Computed values

With DFT (r2SCAN), we obtain for Re₂OsAl₄Si₂ (rhenium osmium aluminum silicide) (P4/mmm) a bulk modulus of 216 GPa.

With DFT (r2SCAN), we obtain for titanium diberyllide (TiBe₂) (Fd-3m) a bulk modulus of 128 GPa.

Calculations on B1 Cr1 H1 Mo1 (P4/mbm) with DFT (r2SCAN) yield a bulk modulus of 185 GPa.

Calculations on Heusler ScPd2Sn (Fm-3m) with DFT (r2SCAN) yield a bulk modulus of 137 GPa.

With DFT (r2SCAN), we obtain for FeNiSi2 (P21) a bulk modulus of 204 GPa.

Calculations on L12 HfIr₃ with DFT (r2SCAN) yield a bulk modulus of 301 GPa. As measured, it has a bulk modulus of 297.9 GPa (sound velocity).

With DFT (r2SCAN), we obtain for Lu₄In₂O (lutetium indium oxide) (I4/mmm) a bulk modulus of 78 GPa.

Calculations on ScMn3B2 (P6/mmm) with DFT (r2SCAN) yield a bulk modulus of 153 GPa.

Calculations on intermetallic Li₄Yb₃SnBi₂ (I4mm) with r²SCAN+rVV10 yield a bulk modulus of 35 GPa.

With r²SCAN+U, we obtain for pyrochlore Mn₂Sc₂O₇ a bulk modulus of 225 GPa.

With DFT (r2SCAN), we obtain for intermetallic Ni₅PtZn₂ (I4/mmm) a bulk modulus of 197 GPa.

With r²SCAN+rVV10, we obtain for Si2B11O10S7 (P-3) a bulk modulus of 46 GPa.

Calculations on CoFeO2(OH)2 (Pm) with r²SCAN+rVV10 yield a bulk modulus of 167 GPa.

Calculations on chalcopyrite BeSiAs2 (I-42d) with DFT (r2SCAN) yield a bulk modulus of 84 GPa.

Calculations on Cu1 La1 Se4 Si1 (I-4) with r²SCAN+rVV10 yield a bulk modulus of 52 GPa.

Calculations on intermetallic ReCoOs (Ama2) with DFT (r2SCAN) yield a bulk modulus of 337 GPa.

With DFT (r2SCAN), we obtain for intermetallic YMgAl₄ (P6₃mc) a bulk modulus of 77 GPa.

With r²SCAN+rVV10, we obtain for sodium hydroxide (NaOH) (P2₁/c) a bulk modulus of 42 GPa.

Calculations on intermetallic BaSrBi (I4/mmm) with DFT (r2SCAN) yield a bulk modulus of 25 GPa.

Calculations on intermetallic Dy₄Ir₇Sn₆ (I4mm) with DFT (r2SCAN) yield a bulk modulus of 119 GPa.

With r²SCAN+rVV10, we obtain for PtSi2O6 (P-1) a bulk modulus of 80 GPa.

Calculations on intermetallic Zr₂V₃Os (P6₃/mmc) with DFT (r2SCAN) yield a bulk modulus of 183 GPa.

With DFT (r2SCAN), we obtain for Zr2Co2In (P4/mbm) a bulk modulus of 122 GPa.

With r²SCAN+rVV10, we obtain for ordered EuI₁.₅Br₀.₅ (P2₁/m) a bulk modulus of 29 GPa.

Calculations on Ni₂IrSi (nickel iridium silicide) (I4/mcm) with DFT (r2SCAN) yield a bulk modulus of 260 GPa.

Calculations on TiAl3-type HfGa₃ with DFT (r2SCAN) yield a bulk modulus of 114 GPa.

Calculations on Na₂BiSb (sodium bismuth antimonide) (P2₁/c) with r²SCAN+rVV10 yield a bulk modulus of 22 GPa.

With DFT (PBE), we obtain for Cl1 Li2 N3 (P4₂/mmc) a bulk modulus of 25 GPa.

Calculations on RuMo₂Se₄ (ruthenium molybdenum selenide) (P-1) (non-spin-polarized) with DFT (r2SCAN) yield a bulk modulus of 48 GPa.

With DFT (r2SCAN), we obtain for SnF₃ (tin fluoride) (Fm-3m) a bulk modulus of 55 GPa.

Calculations on V2BeB2 (Immm) with DFT (r2SCAN) yield a bulk modulus of 252 GPa.

With DFT (r2SCAN), we obtain for distrontium cerate (Sr₂CeO₄) (Pbam) a bulk modulus of 103 GPa.